Calculated properties

Mn6AuGaC2 [P4/mmm] by AM05 → net moment 1.44 μB per atom
MnCo4Ni3 [P-4m2], +2% uniaxial strain along [001] by DFT (LDA) → net moment 1.35 μB per atom
CrTiVN3 [P-3m1], in the unit cell of CrTiNbN3 by DFT-PBEsol → net moment 0.33 μB per atom
IrCo [P63/mmc], (0001) plane strained biaxially by +2.4% by DFT-PBE (remark: not the ground state) → net moment 0.92 μB per atom
Mn6GaSn [P-6m2], +1.6% strain applied along the [0001] axis by DFT-PBEsol → net moment 1.09 μB per atom
Sr2RuNbO6 [I4/m], (001) plane strained biaxially by -0.8% by DFT-PBEsol → net moment 0.10 μB per atom
HfTi2VO8 [P2] by WC → net moment 0.08 μB per atom
FePt (iron platinum) [Pm-3m], in the unit cell of FeNi by DFT-PBEsol → net moment 1.47 μB per atom [measured: unstrained FePt (L1_0, P4/mmm): saturation moment per atom = 1.7 μB (approximate value, magnetometry)]
Li2CoCl4 [Cmmm], uniaxial [010] strain of +1.5%, laterally clamped by r²SCANh → net moment 0.43 μB per atom [measured: unstrained Li2CoCl4 (Cmmm): saturation moment per atom = 0.34 μB (powder, in a saturating field, 2.5 K, SQUID magnetisation at 70 kOe)]
La3Co5HfO14 [P1] by DFT-r2SCAN → net moment 0.17 μB per atom
PdNi [P-6m2], (10-10) plane strained biaxially by +1.5% by SCAN (remark: doubtful: the cells may be in different spin or electronic states, so their differences needn't come from the stated change) → net moment 0.62 μB per atom
CdCrO2 [P4/mmm] by vdW-DF-C09 (remark: not the ground state) → net moment 0.80 μB per atom